DFT results

At the HSE06 level, CuAgZnSnSe₄ (space group I4̄) shows a calculated smallest direct gap of 0.531 eV. Experiment gives CuAgZnSnSe4 (alloy, I-4) a band gap of 1.12 eV (film).
According to HSE06, strontium copper phosphide (SrCuP) (space group P6₃/mmc) (fixed BaCuP cell) (remark: doubtful) has a calculated smallest direct gap of 0.626 eV.